trigonal GeSnC (P3m1, no. 156) | r²SCAN+rVV10 | density of states within about 0.2 eV of the Fermi energy: 0.349 states/eV per atom
monoclinic Au9InSn2 (P2, no. 3), +3.6% biaxial strain in the (001) plane | PBEsol | computed E_g: 0.00 eV
trigonal sulfur (S) (P3_221, no. 154), +1.5% biaxial strain in the (0001) plane | rev-vdW-DF2 | softest optical mode frequency at q = 0 (negative if unstable): 18.54 cm-1
tetragonal Ba2ZrPbO6 (I4/m, no. 87) | PBEsol | V/N: 15.0 Å³ per atom
BaSrTi2O6 (R3m), -2% biaxial strain in the (0001) plane | PBE+U | computed minimum direct band gap: 2.380 eV [measured: BaSrTi2O6 (alloy, Pm-3m): smallest direct gap = 3.96 eV (film, optical transmittance)]
KCoMo2O8 (C2/m) | PBE+U | net magnetization: 0.33 μ_B/atom
cubic perovskite potassium nickel trifluoride (Pm-3m, no. 221) | LDA+U (remark: not the ground state) | net magnetization: 0.40 μ_B/atom
orthorhombic KFeZr2O6 (Amm2, no. 38) | PBE (remark: not the ground state) | maximum local spin moment: 4.086 μB
rock-salt PbTe (Fm-3m) | r2SCAN | V/N: 34.7 Å³ per atom [measured: volume = 33.36 Å³/atom (120 K, diffraction)]
monoclinic ordered Si0.5Sn0.5 (Cm, no. 8), +2% biaxial strain in the (010) plane | PBE | computed E_g: 0.00 eV
tetragonal ordered Mg0.5Hg0.5Cl2 (P-4m2, no. 115) | PBE+D3 | E_f: -1.32 eV per atom
α-quartz SiO2 (P3121), +3% biaxial strain in the (11-20) plane, other dimensions held | HSE03 | computed minimum direct band gap: 7.158 eV [measured: unstrained SiO2 (P42/mnm): optical gap = 8.75 eV (single crystal, 290 K, optical absorption threshold)]